zinc-blende TaC(110) surface, 10.1 Å film / LDA / density of states within about 0.2 eV of the Fermi energy 0.436 states/eV per atom
marcasite-type RuAs2 (Pnnm, orthorhombic) / PBEsol / mean atomic volume 16.5 Å3/atom [lab value: volume = 16.61 Å³/atom (diffraction)]
rock-salt ZnO (Fm-3m, cubic) / PBEsol / mean atomic volume 9.8 Å3/atom [lab value: ZnO (P63mc): volume = 11.90 Å³/atom (293 K, diffraction)]
wurtzite CdS(11-20) surface (P6_3mc, hexagonal), 12.6 Å film / LDA / EA 4.38 eV [lab value: CdS (P63mc): electron affinity = 4.5 eV (approximate value)]
Sn4AuPd6Ag (P-3m1, trigonal) / PBE / density of states within about 0.4 eV of the Fermi energy 0.385 states/eV per atom
CrHf3N4 (P4/mmm, tetragonal) / vdW-DF2 / density of states within about 0.4 eV of the Fermi energy 0.332 states/eV per atom / spin polarization near the Fermi level 13.58 % / largest local magnetic moment (spin contribution) 2.819 μ_B
AgNa2LiO2 (C2/c, monoclinic) / PBEsol+D3 / bulk modulus B 54 GPa
BiSbSeTe2 (P2/m, monoclinic), two-dimensional (2D) nanosheet, 1 layer / r2SCAN+rVV10 / VBM depth below vacuum 5.31 eV
vacancy-ordered double perovskite PtRb2Br6, neutral Pt-site vacancy, 36-atom cell, from the pure elements / MACE-MPA-0 (machine-learned potential) / defect formation enthalpy ΔH_f 3.98 eV
Ga3Co2ZnHf3 (P-6, hexagonal) / LDA (remark: doubtful: it includes the strain energy of another functional's geometry) / mixing enthalpy with respect to P-62m HfCoGa and P-62m HfZnGa -49.79 meV atom⁻¹
Ga2ZnSe4 (I-4, tetragonal), substitutional Ge impurity at the Ga site (site 2 of 2), under +3% of biaxial strain in the (001) plane, 10% Ge / PBEsol+D3 (remark: doubtful) / cell spin magnetic moment 0.246 μ_B / largest local magnetic moment (spin contribution) 0.030 μ_B
Au5Ag9 (P3m1, trigonal), substitutional Hg impurity at the Au site (site 4 of 5), 20% Hg / PBEsol / cell length a 2.893 angstrom / mean distance between the dopant and its 12 nearest neighbours 2.979 angstrom / ΔV/V (per-atom volumes) 1.809 %
AlNi2Sb (Pmm2, orthorhombic) / PET-OMat-S (machine-learned potential) (remark: without LO-TO splitting) / ω_max(Γ) 312 cm^-1
AlCu2InO4 (P-3m1), (11-20) surface, 7.8 Å film / LDA / EA 4.77 eV
Si4C3Ge (Pmm2, orthorhombic), substitutional Ga impurity at the Si site (next to 2 C), 1 in 16 / PBEsol / substitutional energy -0.37 eV
CrNbHfN3(11-20) surface (P3m1, trigonal), 4.8 Å film / r2SCAN (remark: doubtful) / density of states within about 0.2 eV of the Fermi energy 0.557 states/eV per atom
MoWNbC3 (P3m1, trigonal) / PBE / cell length a 2.959 angstrom / cell length c 8.571 angstrom
Al9NbTaTi (Fmm2, orthorhombic), substitutional Zn impurity at the Al site (next to 8 Al, 1 Nb, 1 Ta and 2 Ti), 1 in 27 / PET-OMat-S (machine-learned potential) / substitutional energy 0.37 eV
ZrSiN2F2, (010) film, about 7 Å thick (on the ordered crystal's own axes), with Br for the outermost F / LDA / VBM depth below vacuum 5.81 eV
CoB (Pnma, orthorhombic) / PBEsol / cell length a 5.078 angstrom / lattice parameter b 3.049 angstrom / cell length c 3.884 angstrom / ρ 7.702 g cm⁻³ / mean nearest-neighbour (NN) spacing 1.953 angstrom / closest atom–atom distance 1.844 angstrom [lab value: a = 5.247, b = 3.045, c = 3.954 Å (Guinier powder XRD, on the paper's own axes), density = 7.25 g/cm³ (orthorhombic)]
CdHgS2 (Pca21), (100) surface, 3.6 Å film / PBE / EA 4.12 eV
Al2In2As2SbP (Pm, monoclinic) / r2SCAN+D3(BJ) (remark: doubtful: it includes the strain energy of another functional's geometry) / formation energy -0.39 eV per atom
InGaN2 (R3m), neutral N vacancy (next to 3 Ga and 1 In), 28-atom cell, from the pure elements / MACE-MPA-0+D3(BJ) (machine-learned potential) / defect formation enthalpy ΔH_f 2.52 eV
GaSc2N3(10-10) surface (P-3m1, trigonal), 10.9 Å film / LDA (remark: doubtful: it includes the strain energy of another functional's geometry) / surface energy 2.92 J m⁻²
sapphire (Al2O3) / PBEsol / theoretical E_gap 6.03 eV [lab value: band gap = 9.0 eV (sapphire, 300 K)]
ThCr2Si2-type Rh2BaAs2, substitutional Pb impurity at the As site, 1 in 10 / PBEsol / density of states within about 0.4 eV of the Fermi energy 0.621 states/eV per atom
GaIn3S4 (Pm, monoclinic) / PBE+D3 / directional harmonic mean hole mass ⟨1/m_h*⟩⁻¹ 0.281 m0
Cu3SbSe4 (I-42m, tetragonal), substitutional S impurity at the Se site, 1 in 16 / PET-MAD-S 1.6 (machine-learned potential) / substitutional energy -0.20 eV
Al2GaScIn2N6 (Cm, monoclinic) / LAK / directional harmonic mean hole mass ⟨1/m_h*⟩⁻¹ 0.768 m0
ZrSiC2(11-20) surface (P6_3mc, hexagonal), 5.0 Å film / optB88-vdW / theoretical E_gap 0.00 eV
MoWS4 (Pmma, orthorhombic), two-dimensional (2D) nanosheet, 1 layer / PBE+D3(BJ) / theoretical E_gap 1.79 eV [lab value: MoWS4 (alloy, P63/mmc): optical gap = 1.87 eV (1 layer, reflectance contrast at room temperature)]
Ni2GeSi(010) surface (Pmc2_1, orthorhombic), 5.6 Å film / PBEsol / electron work function 4.48 eV